DFT results

VAu (space group Pmma) / PET-MAD-S 1.6 (machine-learned potential) / bulk elastic modulus 190 GPa
WCoCuAl (space group P4mm) / PET-OMat-S (machine-learned potential) / lowest optical-branch frequency at the BZ center (negative for an imaginary mode) 140.6 cm-1
MgHg<sub>2</sub>Zn<sub>5</sub>Te<sub>8</sub> (space group P3m1) / revTPSS / theoretical lowest direct bandgap 0.504 eV
Zr3TaC2N2 (space group R-3m) / DFT (LDA) / near-Fermi-level density of states (DOS, window half-width ≈ 0.2 eV) 0.308 states/eV per atom
Ni<sub>4</sub>LiCu (space group P2/m) / PET-OMat-S (machine-learned potential) / volume 11 Å^3/atom
Na<sub>2</sub>AgAuF<sub>8</sub> (space group Fmmm) / DFT (LDA) (remark: doubtful) / conduction-band effective mass 2.21 m0
Rh5Mg (space group Cmmm) / r2SCAN+SOC / volume 14 Å^3/atom
CoMnO<sub>3</sub> (space group R3), in the CoNbO<sub>3</sub> lattice / DFT-PBEsol / total magnetic moment per atom 0.6 μ_B/atom; vs experimental value: unstrained CoMnO3 (ilmenite, R-3): saturation moment per atom = 0.14 μB (approximate, per formula unit)
kesterite Cu2ZnGeS4, -3% equibiaxial strain in (110) / DFT (LDA) / theoretical lowest direct bandgap 0.768 eV; vs experimental value: unstrained Cu2ZnGeS4 (I-4): band gap = 2.07 eV (300 K, optical transmission)
PdNiP (space group P-62m) / DFT-r2SCAN / ρ<sub>calc</sub> 8.702 g/cm³ / average nearest-neighbor distance ⟨d<sub>NN</sub>⟩ 2.330 Å / lattice constant a 5.983 Å / c-axis lattice parameter 3.621 Å / mean P-site bond distance (CN = 9) 2.439 Å
Ti3Au2Ga (space group P4/mmm) / PET-OMAD-S (machine-learned potential) / lowest optical-branch frequency at the BZ center (negative for an imaginary mode) 64.10 cm-1
TiSn<sub>3</sub>S<sub>3</sub>Se<sub>5</sub> (space group P3m1) / r2SCAN+rVV10 / E<sub>form</sub> -0.7 eV atom⁻¹
InGe<sub>2</sub>NbO<sub>8</sub> (space group I-4m2) / DFT-r2SCAN / ρ<sub>calc</sub> 5.824 g/cm³ / average nearest-neighbor distance ⟨d<sub>NN</sub>⟩ 1.803 Å / lattice constant a 6.615 Å / c-axis lattice parameter 6.268 Å / mean In-site bond distance (CN = 8) 2.254 Å
FePt<sub>2</sub>Ni (space group C2/m) / HISS (remark: doubtful: it relaxed to a cell whose proportions differ from the given one's by over 8%) / volume 14 Å^3/atom
In<sub>2</sub>Al<sub>2</sub>PSb<sub>3</sub> (space group Pmm2) / DFT (LDA) / reciprocal of the direction-averaged inverse hole effective mass 0.107 m0
PtPd<sub>2</sub>Al (space group P4/mmm) / DFT-PBEsol / lowest optical-branch frequency at the BZ center (negative for an imaginary mode) 113.5 cm-1